Crystal  Space group  Case  Theory  Remark  Calculated band gap [eV]  measured
Sn5S3Se2  Immm  on the lattice of Pb5S3Se2  PBEsol  -  0.00  SnS0.60Se0.40 (alloy, Pnma): band gap = 1.13 eV (nanostructure, diffuse reflectance)
B3NP2  Imm2  -3% uniaxial strain along [010]  PBEsol0  -  2.27  -
CaIn₂GaAl  #119  -  PBEsol+D3(BJ)  -  0.00  -
HfAlSi  #189  -  AM05  -  0.00  -
InS  #58  -0.8% (001) biaxial strain  HSE06  doubtful: the result may owe much to the strain of another method's geometry  2.25  unstrained InS (Pnnm): band gap = 1.9 eV (single crystal, 300 K, optical measurements)
YO2  Immm  -  LDA  -  3.00  -
Na₂Li₂Cd₂Se₃S  #5  -  HISS+SOC  -  2.30  -
InGeI₂Br  #8  -  v2-sregTM  -  1.64  -
Zr₂InZn₆  #191  -  HSE06  -  0.00  -
TiIr₂Ga  #225  fixed MnIr₂Ga cell  HSE12  -  0.00  -
K₂MgTe₂  #72  -  CAM-B3LYP  -  5.73  -
CuS₂Cl  #20  -  HSE06+D3  doubtful: it relaxed to a cell whose proportions differ from the given one's by over 8%  1.36  -